DFT results

- orthorhombic Li3ClI2 (Imm2): r2SCAN meta-GGA E_form -1.68 eV atom⁻¹
- TiP2S6 (R3): r2SCAN+D3(BJ) average volume per atom 21.9 Å^3/atom [experiment: TiP2S6 (Fdd2): volume = 24.13 Å³/atom (diffraction)]
- monoclinic Ni2ZnSn2Pb2 (Cm): DFT (PBEsol) DOS near EF (about ±0.4 eV) 0.431 states/eV per atom, excess enthalpy over a mechanical mixture of R-3m Ni2ZnSn4 and R-3m Ni2ZnPb4 18.89 meV/atom
- CaAuGa, (100) film, ~8 Å thick, indexed on the ordered crystal's axes, outermost Ca replaced by Y: OFR2 electron work function 3.18 eV
- FeZn2Al4Ga2 (Amm2): DFT (PBEsol) E_form -0.08 eV atom⁻¹
- Be3Nb (R-3m), V substituting for Nb (16-fold site), 1 in 12: HISS DOS near EF (about ±0.4 eV) 0.209 states/eV per atom
- tetragonal SrPdSb(100) surface (I41md), slab thickness = 11.2 Å: r2SCAN+SOC theoretical band gap Eg 0.00 eV
- tetragonal Y2O2BrI (P4mm), sheet, layer number N = 1: r2SCAN+D3(BJ) cleaving energy 0.28 J m⁻²
- KNa2YCl6 (R3): mTASK theoretical band gap Eg 7.64 eV
- NbMo4, (010) film, t_film ≈ 9 Å, surface ∥ parent {110}_cubic, outermost Mo → W: SG4 electron work function 4.72 eV
- orthorhombic CdHg2S3(100) surface (Cmc21), slab thickness = 12.4 Å: HISS+SOC CBM depth below vacuum 3.75 eV
- β-Ga2Se3 (Cc), Ir at the Ga position (Ir_Ga) (site 1 of 2), sublattice concentration 1/12: mBEEF theoretical widest DOS gap near the Fermi level EF 0.406 eV, theoretical highest occupied to lowest unoccupied eigenvalue gap 0.406 eV [experiment: undoped Ga2Se3 (β, Cc): band gap = 2.04 eV (77 K, indirect, electroabsorption)]
- WAl12 (Im-3), Na substituting for Al, 1 in 24: BEEF-vdW DOS near EF (about ±0.4 eV) 0.403 states/eV per atom
- β-ZnP2 (P21/c), Br at the Zn position (Br_Zn) (site 1 of 2), sublattice concentration 1/16: SevenNet-0 (machine-learned potential) energy of substitution 1.39 eV
- PtSeTe (P-3m1), neutral Te-on-Se antisite, 24-atom cell, from the pure elements: r2SCAN+D3(BJ) E_form -0.07 eV
- Au4GeBi2 (P21/m): r2SCAN meta-GGA DOS near EF (about ±0.4 eV) 0.382 states/eV per atom
- monoclinic GaAl3B4N8 (Cm), P at the N position (P_N) (site 3 of 8), sublattice concentration 1/16: vdW-DF theoretical widest DOS gap near the Fermi level EF 1.897 eV, theoretical highest occupied to lowest unoccupied eigenvalue gap 1.897 eV
- monoclinic Ca3Tl4Al2 (C2/m): r2SCAN+rVV10 average volume per atom 25.9 Å^3/atom
- monoclinic Zr2Ta3Si4 (P21/c), neutral vacant Ta site (Va_Ta) (14-fold site), 36 atoms/cell: DFT (PBEsol) DOS near EF (about ±0.4 eV) 0.359 states/eV per atom
- CaCo3V4O12 (Im-3), neutral V vacancy, 40-atom cell: r2SCAN meta-GGA (remark: doubtful) DOS near EF (about ±0.4 eV) 0.248 states/eV per atom, spin polarization near EF 65.46 %, total spin moment ms of the cell 21 μ_B, largest single-site spin moment (m_max) 2.496 μ_B
- trigonal SrSn2Te3(11-20) surface (P-3m1), slab thickness = 9.0 Å: HSE06 hybrid DFT CBM depth below vacuum 2.91 eV
- monoclinic BaCoTaO5 (C2/c): HSE06 hybrid DFT average volume per atom 14.4 Å^3/atom
- Y3Se2S2 (C2/m), (001) surface, 6.8 Å film: DFT (PBEsol) DOS near EF (about ±0.2 eV) 0.350 states/eV per atom
- YbAu3 (Pmmn), (100) surface, 4.9 Å film: BEEF-vdW (remark: doubtful: it includes the strain energy of another functional's geometry) specific surface energy 0.62 J m⁻²